First-principles data

Crystal & Space group & Case & Theory & Remark & Result & measured \\
\hline
Ga$_{2}$LaNi & Cmmm & under 3 GPa pressure & r2SCAN & - & unit cell dimension a 4.186 Å; unit-cell parameter b 17.43 Å; c-axis lattice parameter 4.188 Å; density ρ 7.326 g/cc; average nearest-neighbor distance 2.607 Å; distance from lanthanum to the closest atom in its first coordination shell 3.191 Å & - \\
Y2O3 & R-3c & +1.5% biaxial strain in the (0001) plane & PBE & doubtful & harmonic average of the effective mass of holes over crystal directions 2.294 m0 & - \\
CdZr$_{2}$ & I4/mmm & - & PBEsol & - & ΔH$_{f}$ -0.14 eV atom⁻¹ & - \\
AgCl$_{6}$CuTc & R3 & - & rVV10 & - & unit cell dimension a 6.292 Å; c-axis lattice parameter 17.39 Å; density ρ 4.029 g/cc; average nearest-neighbor distance 2.337 Å & - \\
N$_{3}$Sc$_{2}$Y & I4/mmm & - & PBEsol & - & V/N 12.3 A^3/atom & - \\
cotunnite (PbCl2) & Pnma & - & r2SCAN & - & theoretical E$_{g}$^dir 4.437 eV & band gap = 4.86 eV (orthorhombic, 5 K, from n=1 and n=2 excitons, assumed hydrogenic, exciton series) \\
GdH$_{3}$O$_{3}$ & P6$_{3}$/m & (0001)-plane biaxial strain: -1% & PBE & - & theoretical E$_{g}$ 3.31 eV & - \\
alpha-LiAlO2 & R-3m & -2.4% biaxial strain in the (0001) plane & PBEsol & - & V/N 7.7 A^3/atom & unstrained LiAlO2 (P41212): volume = 10.43 Å³/atom (345 K, diffraction) \\